Computed values

Within vdW-DF-cx, the Au-Ag-Sn compound AuAg₂Sn (space group P6̄m2, hexagonal) is found to have a computed bandgap energy of 0.00 eV.
Within DFT-PBEsol, InAlO₃ (indium aluminum oxide) (space group R3m, rhombohedral) (-1.5% biaxial strain parallel to (0001)) is found to have a computed bandgap energy of 2.37 eV.
Within DFT-HSE06, AlN (aluminum nitride) (uniaxial strain ε = -1.5% along [112̄0]) is found to have a computed bandgap energy of 5.65 eV. In the lab, unstrained AlN (hexagonal, P63mc) shows a band gap of 5.9 eV (293 K).
BeO (space group P42/mnm) was studied in GW (G0W0@PBEsol), where its computed bandgap energy equals 9.95 eV. As measured, BeO (P63mc) has a band gap of 10.5 eV.
Within HSE06@PBE, rock salt MgS (uniaxial strain ε = +1.5% along [110]) is found to have a computed bandgap energy of 3.74 eV.
Within GW (G0W0@PBE), zinc blende BP (uniaxial strain ε = +2.4% along [001]) is found to have a computed bandgap energy of 1.73 eV. When unstrained BP (F-43m) is measured, the band gap is 2.1 eV.
B2 BePd (space group Pm3̄m, cubic) was studied in MS2, where its computed bandgap energy equals 0.00 eV.
Within SCAN, HfScCo₄Si₄ (hafnium scandium cobalt silicide) (space group Cmmm, orthorhombic) is found to have a computed bandgap energy of 0.00 eV.
InP (indium phosphide) (uniaxial strain ε = -1.2% along [111]) was studied in HSE03, where its computed bandgap energy equals 1.25 eV. Experiment gives unstrained InP (cubic (-43m), F-43m) a band gap of 1.35 eV.
Within DFT-PBE, B₂GaN₂P (space group I4̄m2, tetragonal) is found to have a computed bandgap energy of 0.88 eV.
rock salt SY (space group Fm3̄m, cubic) (uniaxial strain ε = -1% along [110]) was studied in DFT-PBE, where its computed bandgap energy equals 0.00 eV. Experiment gives unstrained SY (Fm-3m) a band gap of 0 eV (a metal, no gap).
Within DFT-r2SCAN, NiSi₂ (nickel silicide) (space group Fm3̄m, cubic) (at p = 20 GPa) is found to have a computed bandgap energy of 0.00 eV.